DFT results

We ran PBE on the (11-20) surface plane of rhombohedral CdHgSeTe (No. 160) (4.6 Å thick film) and found that its ionization potential is 5.4 eV.
We ran r2SCAN on monoclinic Ag6AuIn4Ni (No. 8) and found that its energy of formation is 0.0 eV per atom.
When Heusler VMn2Al (Fm-3m) is calculated with LDA (remark: doubtful), the calculated band gap is 0.0 eV.
As measured, In (I4/mmm) has a bulk modulus of 41.8 GPa (synchrotron powder X-ray diffraction to 56 GPa). We ran PBEsol on In (I4/mmm) and found that its bulk modulus is 45 GPa.
We ran PBEsol on F substituting for O in tetragonal BaO2 (I4/mmm) (10% F) (remark: doubtful: the moment doesn't fit the electron count, so bands are partly filled on this k-mesh) and found that its calculated widest gap near the Fermi level is 1.661 eV and its calculated gap between filled and empty levels is 0.000 eV.
We ran PBE on the (110) surface plane of tetragonal CdMg2O3 (No. 139) (4.4 Å thick film) and found that its ionization potential is 4.6 eV.
We ran r2SCAN on the (11-20) surface of MgZn4S5 (R3m) (5.8 Å film) and found that its calculated band gap is 3.2 eV.
When triclinic AlGa2In3Sb6 (No. 1) is calculated with PBE, the energy of mixing from In2GaSb3 and Al2GaSb3 in the Cc structure is 3.519 meV/atom.
In the lab, bulk MgO (rock-salt, Fm-3m) shows a band gap of 7.8 eV (approximate). When the (110) surface of MgO (Fm-3m) (11.9 Å film) is calculated with PBEsol, the calculated smallest direct gap is 2.157 eV.
We ran PBEsol on trigonal AsIn2N (No. 156) and found that its lattice constant a is 3.860 Å, its lattice constant c is 6.577 Å, its density is 6.232 g/cm³, its mean distance to the nearest neighbour is 2.289 Å and its shortest distance between two atoms is 2.160 Å.
We ran r2SCAN on the (100) surface of ZrTiGe2Si2 (C2) (6.6 Å film) and found that its density of states within about 0.2 eV of the Fermi level is 0.512 states/eV per atom.
We ran PBE on the (11-20) surface plane of rhombohedral Ag2In (No. 160) (6.1 Å thick film) (remark: doubtful) and found that its density of states within about 0.2 eV of the Fermi level is 0.422 states/eV per atom.
Experiment gives undoped ZnS (β, F-43m) a band gap of 3.6 eV (0 K). When a neutral S vacancy (site 4 of 4) in ZnS (R3m) (32-atom cell) is calculated with PBE0@PBE, the calculated widest gap near the Fermi level is 3.156 eV and the calculated gap between filled and empty levels is 3.156 eV.
In experiments on AlNi (CsCl structure (B2), Pm-3m), the work function is 4.81 eV ((110) face, photoemission low-energy cutoff). When the (10-10) surface plane of rhombohedral AlNi (No. 166) (7.1 Å thick film) is calculated with r2SCAN+rVV10, the work function is 4.4 eV.
We ran PBE on the neutral Pd vacancy (12-fold site) in tetragonal AsCdPd5 (No. 123) (28-atom simulation cell) and found that its density of states within about 0.4 eV of the Fermi level is 0.380 states/eV per atom.
When a neutral Al-on-Se antisite in hexagonal ordered AlSe0.5S0.5 (No. 187) (32-atom simulation cell) is calculated with LDA (remark: doubtful: the moment doesn't fit the electron count, so bands are partly filled on this k-mesh), the net spin moment of the cell is 0.757 μB and the largest spin moment on one atom is 0.039 μB.
As measured, BaCl2 (Fm-3m) has a volume of 32.95 Å³/atom (diffraction). We ran LDA on fluorite-type BaCl2 and found that its volume is 30 Å³ per atom.
When Be3La2As2P2 (Amm2) is calculated with SCAN (remark: doubtful: it includes the strain energy of another functional's geometry), the energy of formation is -0.8 eV per atom.
We ran LDA on the (11-20) surface plane of rhombohedral C2LiMo (No. 166) (4.6 Å thick film) (remark: doubtful: it includes the strain energy of another functional's geometry) and found that its surface energy is 1.9 J/m².
When trigonal AsIn3Sb2 (No. 156) is calculated with MACE-MPA-0 (machine-learned potential), the volume is 34 Å³ per atom.
We ran LDA on a 2D sheet of orthorhombic Sb2Te3 (No. 62) (2 monolayers) and found that its ionization potential is 4.9 eV.
We ran optB88-vdW on sulphotsumoite (Bi3STe2) and found that its calculated gap between filled and empty levels is 0.000 eV.
We ran PBE0@PBE on the (11-20) surface plane of trigonal AlAsIn2P2 (No. 156) (6.2 Å thick film) and found that its calculated smallest direct gap is 2.160 eV.
When a 2D sheet of rhombohedral Sb2Se2SnTe2 (No. 160) (1-layer) is calculated with HSE06, the calculated band gap is 0.6 eV.